compound; space group; case; method; remark; result; experiment
B1 vanadium carbide; -; -; DFT-PBEsol; -; E_f -0.51 eV atom⁻¹; formation enthalpy -101 kJ/mol (298 K)
Lu2ZnS4; Fd-3m; on the lattice of Lu2CdS4; MACE-MPA-0 (machine-learned potential); -; "polycrystalline longitudinal elastic wave velocity v_l 4.044 km s⁻¹; v_t (polycrystal) 2.353 km s⁻¹; Debye characteristic temperature from elastic data 266.9 K"; -
trigonal yttrium orthoaluminate (YAlO3); P3m1; -; PBE+U; -; computed minimum direct band gap 3.058 eV; -
orthorhombic ordered Ge0.25Si0.75O2; Cmmm; +1.6% (001) biaxial strain; r2SCAN+rVV10; -; electron effective mass m* 0.43 m0; -
tetragonal NaLiI6O16; P-4; pressurized to 5 GPa; HSE06+D3(BJ); -; computed band-gap energy 3.97 eV; -
cubic indium (In); Im-3m; -2% uniaxial deformation along [111]; DFT-PBE; -; "density of states within about 0.2 eV of the Fermi energy 0.472 states/eV per atom; ⟨v_F⟩ 14.51 10⁵ m/s; E_strained − E_unstrained 0.877 meV/atom; stress along the uniaxial loading direction (positive for tension) -0.448 GPa"; -
tetragonal PrAlGe; I4_1md; -; DFT (LDA); -; volume 21.0 A^3/atom; volume 22.07 Å³/atom (diffraction)
tetragonal MgCuPI; P4/mmm; -; DFT-PBE; doubtful: the cell is unstable against strain in DFT; "elastic stiffness c11 65.46 GPa; elastic stiffness c12 99.47 GPa; elastic stiffness c13 20.32 GPa; elastic stiffness c33 110.5 GPa; elastic stiffness c44 15.69 GPa"; -
orthorhombic SrHg2Si2; Imm2; +2.4% (001) biaxial strain; DFT-PBE; -; volume 24.7 A^3/atom; -
Fe3Co; Cmmm; +1.5% uniaxial strain along [001]; LDA (VWN); -; "density of states within about 0.2 eV of the Fermi energy 1.191 states/eV per atom; ⟨v_F⟩ 2.863 10⁵ m/s; spin polarisation near the Fermi level -4.90 %; highest spin moment of any atom 2.241 Bohr magnetons"; -
cubic triiron silicide (Fe3Si); Fm-3m; -; DFT-PBE; -; net magnetization 1.26 μB per atom; saturation moment per atom 1.21 μB (D0_3 (AlFe3 type), 6.5 K)
Si2CN4; Aea2; +2.4% biaxial strain in the (001) plane, other dimensions held; GFN1-xTB (tight binding); -; "E_strained − E_unstrained 19.13 meV/atom; mean in-plane stress (negative in compression) 8.512 GPa"; -